formula, symmetry, case, functional, remark, result, measured
Ta6GeSb, "Pm-3, no. 200", -, MACE-MPA-0 (machine-learned potential), without LO-TO splitting, highest phonon wavenumber at q = 0 (without LO–TO splitting) 158 cm⁻¹, -
full-Heusler ZrNi2Sn, -, -, WC, -, electronic density of states near the Fermi level (within about 0.2 eV) 0.579 states/eV per atom; mean Fermi speed 3.707 10⁵ m/s, -
CsKGe2Sb2, "P3m1, no. 156", -, LAK, -, volume per atom 36.1 A^3/atom, -
2H-zinc monoselenide, -, uniaxial strain ε = -1.5% along [1-100], MGGAC, -, effective mass of electrons 0.17 m_0, unstrained ZnSe (zincblende): electron mass = 0.17 m_e (density-of-states)
Ga4BAs3Sb2, "Cm, no. 8", -, MACE-MPA-0 (machine-learned potential), without LO-TO splitting, highest phonon wavenumber at q = 0 (without LO–TO splitting) 439 cm⁻¹, -
PbBeZn2Te4, P3m1, -, r2SCAN meta-GGA, -, effective mass of electrons 0.77 m_0, -
C14H18Ag2Cl4N2, C2/m, "+3% biaxial strain in the (001) plane, other dimensions held", r2SCAN+D3(BJ), doubtful, mh* (harmonic average over directions) 3.528 m_0, -
LuCoC2, "P4/nmm, no. 129", -, r2SCAN meta-GGA, -, elastic modulus C33 405.4 GPa; elastic modulus C44 86.81 GPa; Poisson's ratio (Voigt–Reuss–Hill average) 0.268; longitudinal wave velocity of the polycrystalline aggregate 5.992 km/s; transverse sound velocity vt of the polycrystalline aggregate 3.375 km/s; elastic Debye temperature θD 507.9 K, "LuCoC2 (orthorhombic CeNiC2-type, Amm2): Debye temperature = 444 K (calorimetric, low temperature specific heat)"
chalcopyrite silver aluminum diselenide, -, uniaxial strain ε = +1% along [001], r2SCAN meta-GGA, -, volume per atom 24.6 A^3/atom, unstrained AgAlSe2 (I-42d): volume = 23.83 Å³/atom (diffraction)
ludlockite PbFe4As10O22, -, under biaxial strain of +0.5% in the (001) plane, rVV10, not the ground state, "highest spin moment of any atom 3.922 μ_B; strain energy 0.125 meV atom⁻¹; average in-plane normal stress (+ tensile, − compressive) 0.275 GPa", -
Fe2Pb, "P-3m1, no. 164", -, PET-OMat-S (machine-learned potential), -, frequency of the lowest Γ-point optical mode (negative values denote imaginary frequencies) 52.79 cm⁻¹, -
ZrRhPdCo, "Pmmm, no. 47", -, r2SCAN meta-GGA, -, Poisson's ratio (Voigt–Reuss–Hill average) 0.300; longitudinal wave velocity of the polycrystalline aggregate 5.461 km/s; transverse sound velocity vt of the polycrystalline aggregate 2.920 km/s; elastic Debye temperature θD 393.1 K, -
BaPt2P, "I41/amd, no. 141", under biaxial strain of +4.5% in the (110) plane, PET-OMat-S (machine-learned potential), -, "strain energy 29.17 meV atom⁻¹; average in-plane normal stress (+ tensile, − compressive) 3.985 GPa", -
In2ScB2N5, "R3m, no. 160", using the In2GaB2N5 cell parameters, LAK, -, effective mass of electrons 0.32 m_0, -
CuAu-ordered copper indium disulfide, -, under biaxial strain of -0.8% in the (001) plane, DFT-LDA, -, volume per atom 20.0 A^3/atom, unstrained CuInS2 (I-42d): volume = 21.20 Å³/atom (diffraction)
MgLa2N, "P63/mmc, no. 194", -, r2SCAN meta-GGA, -, calculated band-gap energy 0.00 eV, -